DFT results

[r2SCAN] tetragonal Ca5PdAu4 in No. 123: Re εr at 633 nm wavelength = -6.0, absorptive part ε2 of the complex permittivity for 633 nm light = 7.1
[r2SCAN] orthorhombic ZrPdSb in No. 62: cell volume per atom = 19.7 Å³ per atom [measured: volume = 19.17 Å³/atom (diffraction)]
[r2SCAN] tetragonal Y4ScAl5 in No. 123: average Y Bader charge = 1.33 e, average Sc Bader charge = 1.29 e, average Al Bader charge = -1.32 e
[r2SCAN+rVV10] trigonal RbPbBiBr6 in No. 163: Bi 6s-band center vs. VBM (occupied states) = -9.26 eV, Bi 6p orbital occupancy per atom = 2.0, Br 4p orbital occupancy per atom = 5.4, Br 4p-band center vs. VBM (occupied states) = -1.35 eV